DFT results

formula & symmetry & case & functional & remark & result & expt. \\
\hline
NaNpCO5 & Pmn21 & - & PBEsol & - & volume 14.4 Å³/atom & volume 14.16 Å³/atom (diffraction) \\
monoclinic Ge₅Si₇ & No. 6 & neutral Si vacancy defect (Vac_Si) (site 6 of 7), supercell of 24 atoms, under silicon-rich conditions & HSE06 & doubtful: it includes the strain energy of another functional's geometry & formation energy 3.26 eV & - \\
tetragonal MoPt₃Cu₂(110) surface & No. 123 & thickness t = 11.7 Å & HISS & doubtful: it includes the strain energy of another functional's geometry & surface energy 2.32 J/m2 & - \\
Sc2C & P-3m1 & La substituting for Sc, 1 in 18 & vdW-DF2 & - & substitution energy 0.97 eV & - \\
Nb3Ir & Pm-3n & Cd substituting for Nb, 1 in 24 & rev-vdW-DF2 & doubtful: it includes the strain energy of another functional's geometry & substitution energy 1.45 eV & - \\
Ti4C2SSe & P-6m2 & As substituting for S, 1 in 4 & optB86b-vdW & - & density of states within about 0.4 eV of the Fermi level 0.324 states/eV per atom & - \\
UCuP2 & I4/mmm & As substituting for P (4-fold site), 25% As & PBEsol & - & density of states within about 0.4 eV of the Fermi level 1.379 states/eV per atom; spin polarisation near the Fermi level 57.02 %; net spin moment of the cell 3.151 μB; largest spin moment on one atom 1.375 μB & - \\
monoclinic TlAuI₆(100) surface & No. 12 & thickness t = 7.2 Å & r2SCAN & - & ionization energy 5.79 eV & - \\